Computed values

| Compound | Space group | System | Functional | V/N [A^3/atom] | measured |
|---|---|---|---|---|---|
| SnZrO3 | R3m | - | DFT-r2SCAN | 14.7 | - |
| cubic VSrO3 | Pm-3m | magnetic ordering: ferromagnetic | DFT (LDA) | 10.8 | VSrO3 (Pm-3m): volume = 11.33 Å³/atom (diffraction) |
| ZnZrP | P-62m | [0001] axis strained uniaxially by -1.2% | DFT-PBE | 16.1 | - |
| MgLiN | F-43m | - | DFT-PBE | 10.5 | - |